Computed values

With DFT-LDA, we obtain for BaAlGeH in P3m1 a volume per atom of 20.2 Å3/atom. Experimentally, it has a volume of 21.32 Å³/atom (300 K, diffraction).